Calculated properties

At the DFT-HSE06 level, LuYO3 in P21/m shows a theoretical direct band gap of 3.733 eV.
According to mTASK, Mg2OS in Pmmn, orthorhombic (at 6 GPa) has a theoretical direct band gap of 5.381 eV.
Experiment gives AgAlS2 (chalcopyrite, I-42d) at ambient pressure a band gap of 3.13 eV. According to DFT (LDA), chalcopyrite AgAlS2 in I-42d, tetragonal (at 1 GPa) has a theoretical direct band gap of 1.796 eV.
When HfS3 (monoclinic ZrSe3-type, P21/m) is measured, the smallest direct gap is 2.3 eV (nanostructure, UV-vis-NIR absorption). According to HSE06+D3, hafnium sulfide (HfS3) in P21/m, monoclinic ([100]–[010] shear strain: +3.6%) has a theoretical direct band gap of 1.834 eV, a strain energy E_s of 3.079 meV atom⁻¹ and a shearing stress of 1.333 GPa.
According to PBE0, hafnon (HfSiO4) (at 10 GPa) has a theoretical direct band gap of 8.809 eV.
At the sX-LDA level, Mg4STe3 in Cm, monoclinic shows a theoretical direct band gap of 2.204 eV.
According to DFT-HSE06, tin zinc selenide (SnZnSe2) in P63mc, hexagonal has a theoretical direct band gap of 1.582 eV.
According to DFT-HSE06, InGaPSb in P3m1, trigonal ([0001]–[1-100] shear strain: +2.25%) has a theoretical direct band gap of 0.549 eV, a strain energy E_s of 1.172 meV atom⁻¹ and a shearing stress of 0.611 GPa.
According to DFT-HSE06, CdAlSbTe in R3m, rhombohedral (at the lattice parameters of ZnAlSbTe) has a theoretical direct band gap of 2.287 eV.
At the DFT (LDA) level, RbLaO2 in P63/mmc (on the lattice of KLaO2) shows a theoretical direct band gap of 3.478 eV.
As measured, Cu2CdSiS4 (orthorhombic, Pmn21) has a band gap of 2.45 eV. According to HSE12s, Cu2CdSiS4 in Pc, monoclinic has a theoretical direct band gap of 2.827 eV and an orientationally averaged effective hole mass (harmonic average) of 0.722 mₑ.
At the r²SCAN0+SOC level, In3Al2Sb2As3 in R3m, rhombohedral shows a theoretical direct band gap of 0.850 eV.
At the HISS level, silver bismuth sulfide (Ag3BiS4) in I-42m, tetragonal (remark: doubtful) shows a theoretical direct band gap of 0.809 eV.
According to DFT-PBEsol, MgGeAsP in I212121, orthorhombic has a theoretical direct band gap of 1.157 eV.
As measured, unstrained In2O3 (Ia-3) has a band gap of 2.61 eV. At the GW (G0W0@PBE) level, Rh2O3(II)-type In2O3 (+1.5% axial strain along [010] at fixed cross-section) shows a theoretical direct band gap of 1.707 eV.
According to DFT-PBEsol, Na2PbS2 in P-3m1 has a theoretical direct band gap of 1.735 eV.
According to DFT-HSE06, LiTiPdGa intermetallic in F-43m, cubic has a theoretical direct band gap of 1.676 eV.
According to DFT-PBEsol, SrLa2SnO6 in R3 (at 4 GPa) has a theoretical direct band gap of 4.005 eV.
According to TASK, Sc2InAl2N5 in R-3m has a theoretical direct band gap of 2.572 eV.
According to GW (G0W0@r²SCAN), ZrSn2S3Se3 in P3m1 has a theoretical direct band gap of 2.132 eV.
At the evGW0@r²SCAN level, tin silicide (SnSi2) in I-4m2, tetragonal (-1% (001) biaxial strain) shows a theoretical direct band gap of 0.787 eV.
At the DFT-HSE06 level, magnesium cadmium zinc sulfide (MgCdZn3S5) in R3m, rhombohedral (-2% [1-100] uniaxial strain) shows a theoretical direct band gap of 2.823 eV.
According to QSGW, SrMg2TeO6 in R-3 (at 7.5 GPa) has a theoretical direct band gap of 7.878 eV.
At the DFT-r2SCAN level, indium tungsten oxide (In6WO12) in R-3, rhombohedral (biaxially strained by +3% in the (0001) plane, cell otherwise fixed) shows a theoretical direct band gap of 2.356 eV.
At the DD-r²SCANH level, Rb2CuAgZn2Se4 in C2/m, monoclinic (-1.6% [100] uniaxial strain) shows a theoretical direct band gap of 3.396 eV.
At the HISS level, copper cadmium gallium sulfide (CuCd2GaS4) in I-4, tetragonal shows a theoretical direct band gap of 2.457 eV and an orientationally averaged effective hole mass (harmonic average) of 0.495 mₑ.
According to DFT-HSE06, B3P2Sb in P3m1, trigonal has a theoretical direct band gap of 1.954 eV.
At the CAM-B3LYP level, Cu2SiO3 in Cmc21 (+1.6% biaxial strain in the (100) plane) shows a theoretical direct band gap of 5.900 eV.
At the N12 level, InAl3SbAs3 in P3m1, trigonal (biaxially strained by +3% in the (10-10) plane, cell otherwise fixed) (remark: doubtful: the gap is so narrow that the bands may be crossed or inverted) shows a theoretical direct band gap of 0.084 eV.
According to DFT (LDA), NbRhGe in F-43m has a theoretical direct band gap of 0.933 eV.
According to SCAN+rVV10, delafossite LaCuO2 in R-3m, rhombohedral (-2.4% (0001) biaxial strain) has a theoretical direct band gap of 2.951 eV.
At the DD-r²SCANH level, GaAl5Sb5As in Cm, monoclinic shows a theoretical direct band gap of 1.611 eV.